At the GW (G0W0 from PBE) level, monoclinic ordered GeS0.25Se0.75 (Pm) shows a computed band gap of 1.29 eV. Experiment gives GeS0.25Se0.75 (alloy, Pnma) a band gap of 1.27 eV (nanostructure, diffuse reflectance).

According to HSE06@PBE, orthorhombic Zn2MgO3 (Cmc2_1) (uniaxially strained by +1.6% along [010]) has a computed band gap of 3.04 eV. In experiments on Zn2MgO3 (alloy, P63mc), the band gap is 3.99 eV (film, optical transmission).

At the DFT (PBEsol) level, rock-salt boron nitride shows a computed band gap of 1.17 eV. Experimentally, BN (hexagonal, P63/mmc) has a band gap of 5.96 eV (indirect).

At the HSEsol level, an isolated sheet of TiS3 (titanium trisulphide) shows a computed band gap of 1.08 eV.

At the DFT (PBEsol) level, orthorhombic Zr2PbSrO6 (Pmm2) (uniaxially strained by -3.6% along [010]) shows a computed band gap of 3.48 eV.

According to DFT (PBE), monoclinic HfMoZr2Si4 (Pm) has a computed band gap of 0.00 eV.

At the PW91 level, B1 yttrium monoselenide shows a computed band gap of 0.00 eV. In the lab, it shows a band gap of 0 eV (a metal, no gap).

At the DFT (PBEsol) level, cubic lanthanum aluminium oxide (uniaxially strained by -4.5% along [111]) shows a computed band gap of 3.19 eV. When unstrained LaAlO3 (amorphous) is measured, the band gap is 5.6 eV.

According to HSE06 hybrid DFT, B3 zinc monoxide (biaxially strained by -1.5% in the (111) plane, cell otherwise fixed) has a computed band gap of 2.35 eV. When unstrained ZnO (zinc blende, F-43m) is measured, the band gap is 3.27 eV.

According to r2SCAN meta-GGA, an isolated sheet of InSb (indium monoantimonide) has a computed band gap of 0.00 eV.

According to HSE06 hybrid DFT, tetragonal lead(II) titanate has a computed band gap of 2.90 eV.

According to mBJ, ScTaO4 (Cmc21) has a computed band gap of 4.68 eV.

According to DFT (PBEsol), TiMoN2 (P-3m1) (P-3m1 order with 25% unlike pairs) has a computed band gap of 0.00 eV.

At the DFT (PBEsol) level, rhombohedral ordered ZnSe0.5Te0.5 (R3m) shows a computed band gap of 0.53 eV. Measurements on ZnSe0.5Te0.5 (alloy, F-43m) find a band gap of 2.3 eV.

According to HSE06@PBE, tetragonal SnZrPb2O6 (P4/mmm) has a computed band gap of 3.57 eV.

According to r2SCAN meta-GGA, wurtzite GaSb (P63mc) (-2% biaxial strain in the (10-10) plane) has a computed band gap of 0.19 eV. When GaSb (P63mc) is measured, the band gap is 0.84 eV (nanostructure, monochromated valence EELS onset).

At the DFT (PBEsol) level, tetragonal TiLu2MgO6 (P4/mmm) shows a computed band gap of 2.08 eV.

According to DFT (PBEsol), PtS (P42/mmc) (+1.5% biaxial strain in the (100) plane) has a computed band gap of 0.22 eV. Experimentally, unstrained PtS (tetragonal, B17, P42/mmc) has an optical gap of 0.8 eV (polycrystal).

At the DFT-LDA level, orthorhombic Ni2CoMn (Pmmm) (remark: not the ground state) shows a computed band gap of 0.00 eV.

According to WC, cubic WSe3 (tungsten triselenide) (Pm-3m) has a computed band gap of 0.00 eV.

At the DFT (PBE) level, monoclinic NiRuGe2 (P2_1) (+3% biaxial strain parallel to (010)) shows a computed band gap of 0.00 eV.

According to GW (G0W0 from PBEsol), WMoS4 (Pm) (+0.75% biaxial strain in the (001) plane) has a computed band gap of 1.19 eV. When unstrained WMoS4 (alloy, P63/mmc) is measured, the band gap is 1.4 eV (photoluminescence at ambient conditions).

According to WC, monoclinic Zn2HgCdS4 (Cm) has a computed band gap of 0.76 eV.

At the r2SCAN meta-GGA level, PtNiSi2 (P21/m) (Pm order with 50% unlike pairs) shows a computed band gap of 0.00 eV.

At the r2SCAN meta-GGA level, trigonal MoSiC2 (P3m1) (+0.75% biaxial strain parallel to (0001)) shows a computed band gap of 0.00 eV.

According to mBJ, trigonal GaInLu2O6 (P-3m1) has a computed band gap of 2.83 eV.

According to mBJ, rhombohedral Ag6AsPS6 (R3) has a computed band gap of 1.77 eV.

At the r2SCAN meta-GGA level, AlGa2N3 (Imm2) shows a computed band gap of 3.10 eV. As measured, AlGa2N3 (alloy, P63mc) has a band gap of 4.09 eV (film, photoluminescence peak).

At the HSE06@PBE level, monoclinic ZnHg2Te3 (C2) shows a computed band gap of 1.21 eV.

At the GW (G0W0 from PBE) level, antifluorite dilithium telluride shows a computed band gap of 3.70 eV.

At the LDA (VWN) level, NbMo3C2N2 (Pm) (-1.6% biaxial strain in the (010) plane) shows a computed band gap of 0.00 eV.

According to LDA+SOC, AlBN2 (C2/m) has a computed band gap of 2.87 eV.